r2SCAN predicts that Mg6Ge9N16 in P1 has an atomic volume of 12.0 Å3/atom.

r2SCAN+rVV10 predicts that Sr3Th2Sn2As6 in R-3m has an atomic volume of 28.6 Å3/atom.

r2SCAN gives DyHoErYO6 in Ibca an atomic volume of 14.7 Å3/atom.

HSE06 predicts that SrGa2O4 in P21 has an atomic volume of 14.7 Å3/atom. In the lab, SrGa2O4 (P21/c) shows a volume of 14.42 Å³/atom (diffraction).

r2SCAN+rVV10 predicts that HgCd2F6 in Immm has an atomic volume of 13.2 Å3/atom.

HSE06 gives CsNaGe2O5 in P21/c an atomic volume of 17.3 Å3/atom.

PBEsol predicts that Y6Hf12Ga4N9 in C2/m has an atomic volume of 16.0 Å3/atom.

r2SCANh predicts that OsW7Sb16O48 in P1 has an atomic volume of 14.1 Å3/atom.

r2SCAN predicts that HfZr4C4 in I4/m has an atomic volume of 14.5 Å3/atom.

r2SCAN gives Heusler Co2TiAl in Fm-3m an atomic volume of 12.3 Å3/atom.

r2SCAN gives Mg8Ni7Ru2Rh7In8 in P-4m2 an atomic volume of 15.1 Å3/atom.

r2SCAN+rVV10 gives BaZn3O4 in P3121 an atomic volume of 13.8 Å3/atom.